First-principles data

PET-OMat-S (machine-learned potential) gives TaNb3P4 (Cmmm) a bulk modulus of 179 GPa.

r2SCAN gives intermetallic MgAl2 (P-3m1) (remark: without LO-TO splitting) a top optical phonon of 295 cm⁻¹.

LDA predicts that the hafnium tantalum silicide HfTaSi2 (Pmmm) has an energy of formation of -0.40 eV per atom.

PBE+D3(BJ) gives cubic PbCsBr3 (uniaxially strained by -2.4% along [111], zero transverse strain) (remark: without LO-TO splitting) a top optical phonon of 105 cm⁻¹.

HSE06 predicts that LuYSi2O7 (C2/m) (remark: doubtful) has a calculated smallest direct gap of 4.757 eV.

HSE06@PBE predicts that wurtzite AlP (+2% [1-100] uniaxial strain) has a calculated smallest direct gap of 2.925 eV. In the lab, unstrained AlP (F-43m) shows a smallest direct gap of 3.62 eV (experimental value from Madelung's handbook).

PBE predicts that a sheet of HfMoSe2Te2 has a work function of 4.79 eV.

SevenNet-l3i5 (machine-learned potential) gives rutile PbO2 (-3% [001] uniaxial strain) a lowest optical phonon at the zone centre (negative if imaginary) of 53.31 cm⁻¹.

GW (G0W0@PBE) predicts that H2O (P4_2nm) (+3.6% [001] uniaxial strain) has a calculated smallest direct gap of 8.995 eV. Measurements on unstrained H2O (ice, P63/mmc) find an optical gap of 7.4 eV (ultraviolet absorption edge).

HSE06 gives ordered Mg0.5Cd0.25Zn0.25O (Cm) a calculated band gap of 2.39 eV.

PBEsol gives intermetallic Ni2AuPb (Fm-3m) (constrained to the Ni2AuSn lattice) a net moment of 0.00 μB per atom.

PBE gives the scandium cadmium indium oxide ScCdInO4 (Imma) (-3% [100] uniaxial strain) a volume of 13.8 Å³ per atom.

PBEsol gives the cobalt nickel silicide Co2Ni3Si10 (R-3m) (+0.5% [0001] uniaxial strain) a density of states within about 0.4 eV of the Fermi level of 0.188 states/eV per atom, an energy relative to the unstrained cell of 0.250 meV/atom and a uniaxial stress, positive in tension of 1.271 GPa.

PET-OMAD-S+D3(BJ) (machine-learned potential) predicts that beta-InSe (P6_3/mmc) (biaxially strained by -4.5% in the (0001) plane) (remark: without LO-TO splitting) has a top optical phonon of 250 cm⁻¹. In experiments on unstrained InSe (P63/mmc), the highest zone-centre phonon is 227 cm⁻¹ (micro-Raman at room temperature).

HSE06@PBE predicts that the strontium zirconium tin oxide Sr2ZrSnO6 (P4/mmm) has a calculated band gap of 3.99 eV.

BLYP gives the scandium gallium aluminum nitride ScGaAlN3 (Imm2) a calculated band gap of 1.76 eV.

PET-OMat-S (machine-learned potential) gives ordered CuIn0.5Al0.5O2 (C2/m) (biaxially strained by -0.5% in the (010) plane) an energy relative to the unstrained cell of 0.658 meV/atom and a mean in-plane stress, positive in tension of -1.685 GPa.

r2SCAN gives the indium telluride InTe (Fm-3m) (biaxially strained by -1% in the (001) plane) a volume of 30.0 Å³ per atom. As measured, unstrained InTe (Fm-3m) has a volume of 29.22 Å³/atom (diffraction).

MACE-MPA-0 (machine-learned potential) gives wurtzite BiIn a volume of 39.3 Å³ per atom. As measured, BiIn (P4/nmm) has a volume of 29.88 Å³/atom (diffraction).

PBE predicts that the strontium iron osmium oxide Sr2FeOsO6 (Fm-3m) has a lattice constant a of 7.940 Å, a density of 6.865 g/cm³, a mean distance to the nearest neighbour of 2.128 Å, a shortest distance from Sr to its first shell of neighbours of 2.807 Å and a longest distance from Sr to its first shell of neighbours of 2.807 Å.

MACE-MPA-0 (machine-learned potential) predicts that Sc3GaN4 (Pm-3m) has an energy of formation of -1.43 eV per atom.

PW91 gives MnAuC2O6 (R-3) a density of states within about 0.2 eV of the Fermi level of 0.361 states/eV per atom, a spin polarisation near the Fermi level of 99.96 % and a largest spin moment on one atom of 3.968 μB.

GLLB-SC predicts that Mg5Cd3Se8 (P222) has a mean electron mass of 0.20 electron masses.

MS2 predicts that the iron cobalt nickel boride FeCo2NiB4 (Pm) (biaxially strained by +2% in the (010) plane) has a density of states within about 0.2 eV of the Fermi level of 0.287 states/eV per atom.